Simulation summary

When a substitutional oxygen impurity at the nitrogen site (site 3 of 4) in Ge3N4 (germanium nitride) [P31c] (substituted fraction x = 1/16) is calculated with r²SCAN+rVV10 (remark: doubtful), the net spin magnetisation per cell is 0.384 Bohr magnetons and the maximum local spin moment is 0.038 Bohr magnetons.
We ran DFT-PBEsol on a Ge2 La1 Ni2(100) slab [I4/mmm] (d_slab = 4.2 Å) and found that its mean NN distance is 2.406 Å, its z_max − z_min of the slab's atomic positions is 2.590 Å and its minimum distance between any two atoms is 2.347 Å.
We ran PW91 on a Li2 O6 Sb1 Ta1(11-20) slab [R-3] (d_slab = 10.4 Å) and found that its electron affinity (EA) is 4.91 eV.
We ran DFT-PBEsol on a neutral strontium vacancy defect in SrTiO3 (STO) [P4/mmm] (biaxially strained by +1.5% in the (001) plane, cell of 30 atoms) (remark: doubtful) and found that its net spin magnetisation per cell is 0.412 Bohr magnetons and its maximum local spin moment is 0.037 Bohr magnetons.
When Ge substituting for Al (site 2 of 3) in In3Al3PAs5 [P3m1] (1 in 9) is calculated with DFT-PBE (remark: doubtful), the substitutional energy is 1.39 eV.
We ran PBE+D3(BJ) on a B1 Cs1 Na2 O3(100) slab [Pmmn] (d_slab = 11.7 Å) and found that its computed VBM–CBM gap is 2.18 eV.
We ran B3LYP on a neutral Ge vacancy (site 4 of 5) in GeC [R3m] (30-atom cell) and found that its computed E_gap (HOMO-LUMO) is 1.106 eV and its maximum local spin moment is 0.475 Bohr magnetons.
We ran DFT-PBEsol on an Al3 As2 P1(100) slab [I-4m2] (d_slab = 9.9 Å) and found that its surface formation energy is 0.87 J m-2.
When SnGe2Si7C2 [Cm] is calculated with DFT-r2SCAN, the density of electronic states g(E) within roughly 0.4 eV on either side of the Fermi level is 0.095 states/eV per atom.
We ran PBE+D3(BJ) on Hf1 S4 Sn1 [P2/m] and found that its unit-cell parameter a is 5.792 Å, its lattice constant b is 3.624 Å, its c-axis lattice parameter is 6.358 Å, its mass per unit volume is 5.295 g/cm3, its mean NN distance is 2.547 Å and its lattice angle β of the conventional cell is 91.61 °.
When a neutral antimony vacancy defect (site 2 of 5) in As1 Ga4 In2 Sb5 [Pm] (vs. pure elements, 24 atoms/cell) is calculated with DFT-PBEsol, the E_form is 2.52 eV.
When NaLuS2 (sodium lutetium sulfide) [R-3m] is calculated with DFT-PBE, the computed lowest direct band-gap energy E_dir is 3.162 eV.
When a substitutional tungsten impurity at the tantalum site (site 1 of 3) in Mo1 S6 Ta3 [R3] (x_W = 8.33%) is calculated with DFT-PBE, the density of electronic states g(E) within roughly 0.4 eV on either side of the Fermi level is 0.516 states/eV per atom.
When Cs2 K1 O8 Sc1 V2 [P3m1] is calculated with CHGNet 0.3.0 (machine-learned potential), the V/N is 18.0 Å³ per atom.
When an isolated sheet of Cl1 Ga1 Te1 is calculated with HSE06@PBE, the VBM depth below vacuum is 7.09 eV.
Measurements on GaN (P63mc) find an ionisation energy of 7.5 eV (p-type; sum of electron affinity and band gap). We ran DFT-PBE on the (10-10) facet of GaN (gallium nitride) (d_slab = 5.6 Å) and found that its VBM depth below vacuum is 5.69 eV.
When a neutral fluorine interstitial in 3R-silver indium oxide (periodic cell with 28 atoms) is calculated with PBE+D3(BJ) (remark: doubtful: the moment doesn't fit the electron count, so bands are partly filled on this k-mesh), the net spin magnetisation per cell is 0.880 Bohr magnetons and the maximum local spin moment is 0.112 Bohr magnetons.
When the (010) surface of AlBN2 [Cm] (8.2 Å film) is calculated with HSE06@PBE, the computed lowest direct band-gap energy E_dir is 3.295 eV.
We ran TPSS on an isolated sheet of Bi1 Sb1 Se2 Te1 [R-3m] (number of layers: 2) and found that its electron affinity (EA) is 4.70 eV.
As measured, LiNbO3 (R-3) has a volume of 11.26 Å³/atom (diffraction). We ran LAK on ilmenite-type lithium niobate [R-3] and found that its V/N is 11.5 Å³ per atom.
When Pd6ZnAl [P4/mmm] is calculated with DFT-PBEsol, the unit-cell parameter a is 3.855 Å, the c-axis lattice parameter is 7.665 Å, the mass per unit volume is 10.65 g/cm3, the mean NN distance is 2.712 Å and the mean Pd–neighbor distance (12 nearest neighbors) is 2.721 Å.
When ordered Hf0.25Ti0.75O2 [C222] is calculated with DFT-PBEsol, the static dielectric constant κ is 69.6.
As measured, undoped MgO (Fm-3m) has a band gap of 7.8 eV. When a substitutional antimony impurity at the magnesium site in MgO (magnesium oxide) (substituted fraction x = 1/16) is calculated with DFT-PBEsol, the computed largest gap near E_F is 2.979 eV and the computed E_gap (HOMO-LUMO) is 0.000 eV.
When Cs1 F4 H2 K1 [I422] is calculated with DFT-r2SCAN (remark: doubtful: it includes the strain energy of another functional's geometry), the formation energy per atom is -2.37 eV/atom.